With r2SCAN, we obtain for LaSeF (P-6m2) a computed lowest direct bandgap of 1.733 eV. In the lab, LaSeF (P4/nmm) shows a band gap of 2.3 eV (powder, diffuse reflectance).
With HSE06, we obtain for LiSeTeY (#160) a computed lowest direct bandgap of 3.012 eV.
With HSE06, we obtain for Al₂As₃Ga (#119) (uniaxially strained by +2% along [001], zero transverse strain) a computed lowest direct bandgap of 2.029 eV.
Calculations on PdCaF6 (R-3) with evGW0@r²SCAN yield a computed lowest direct bandgap of 6.803 eV.
Calculations on CdS₂SeZn₂ (#119) (at 1 GPa) with HSE06 yield a computed lowest direct bandgap of 2.495 eV.
Calculations on Cu₂GeSe₃ (#9) with MS2 (remark: doubtful: the gap is so narrow that the bands may be crossed or inverted) yield a computed lowest direct bandgap of 0.111 eV. Experiment gives it a band gap of 0.81 eV (300 K, optical absorption edge).
Calculations on HgI₂Mg (#194) with vdW-DF3-opt2 yield a computed lowest direct bandgap of 2.829 eV.
With evGW0@r²SCAN, we obtain for stannite-type Cu₂HgSiTe₄ (under uniaxial strain of +1.6% in the [100] direction) a computed lowest direct bandgap of 0.453 eV.
Calculations on AgScS2 (P3m1) with r2SCAN yield a computed lowest direct bandgap of 2.304 eV.
Calculations on BeHgSe₃Zn (#44) with HSE06 yield a computed lowest direct bandgap of 1.648 eV.
With HSE06, we obtain for AsAu₂CuS₄ (#121) (remark: doubtful) a computed lowest direct bandgap of 0.247 eV.
With MS0, we obtain for Br₆GePbTl₂ (#146) a computed lowest direct bandgap of 2.344 eV.